According to HSE06 hybrid DFT, NaYO2 (I41/amd) has a computed band-gap energy of 5.96 eV. At the DFT (PBEsol) level, scheelite-type CaMoO4 (I41/a) shows a V/N of 12.8 Å^3/atom. Experiment gives it a volume of 12.99 Å³/atom (298 K, diffraction). According to r2SCANh, MoCrNa₂S₄ (P3m1) has a magnetic moment of 0.00 μ_B/atom. According to DFT (PBEsol), NiAs-type NiBi (P63/mmc) has a magnetic moment of 0.00 μ_B/atom. At the r2SCAN meta-GGA level, Ba₄LiSb₃O₁₂ (Im3̄m) shows a computed band-gap energy of 2.48 eV. According to r2SCAN meta-GGA, MnNbAs (P4/nmm) has a largest atomic magnetic moment of 2.45 μ_B, a spontaneous magnetization of 0.58 T, a magnitude of the spin polarisation P at the Fermi energy of 1 % and an energy of the lowest non-ferromagnetic order relative to the ferromagnetic state of 4.7 meV per magnetic atom. According to r2SCAN meta-GGA, YCuTe2 (P3m1) has a V/N of 28.2 Å^3/atom. At the PBE+U level, FeSr₂SiO₆ (Fm3̄m) shows a density of 5.18 g cm⁻³ and a DOS at the Fermi level of 0.31 per eV per atom. At the r2SCAN+U+rVV10 level, FeNiTl₂Cl₆ (P4/mmm) shows a V/N of 23.0 Å^3/atom. At the r2SCAN meta-GGA level, Pt₄RhMn₃ (Cmmm) shows a magnetic moment of 0.56 μ_B/atom. At the r2SCANh level, titanium dibromide (TiBr₂) (P3̄m1) shows a largest atomic magnetic moment of 1.59 μ_B, a spontaneous magnetization of 0.00 T and an energy of the lowest non-ferromagnetic order relative to the ferromagnetic state of -26 meV per magnetic atom. At the r2SCAN meta-GGA level, strontium peroxide (SrO₂) (P6₃/mmc) shows a magnetic moment of 0.00 μ_B/atom. At the spin-polarised G0W0@HSE06 level, MnGeO₄ (I4₁md) (start: HSE06) shows an energy of the lowest unoccupied d state relative to the CBM (G0W0 on HSE06) of 0.00 eV. At the r2SCAN+rVV10 level, PaTlOS₂ (P4/nmm) shows a density of 8.60 g cm⁻³, a formation energy ΔEcp relative to the most competing phases of 59 meV/atom and an E_coh of 5.58 eV/atom. At the r2SCAN meta-GGA level, LiCu2Sn (Pmmn) shows a shear modulus G of 30 GPa and a Young's modulus E of 81 GPa. According to rev-vdW-DF2, MoN₂Br₂ (C2/m) has a density of 4.44 g cm⁻³, a formation energy ΔEcp relative to the most competing phases of -1 meV/atom and a DOS at the Fermi level of 0.31 per eV per atom.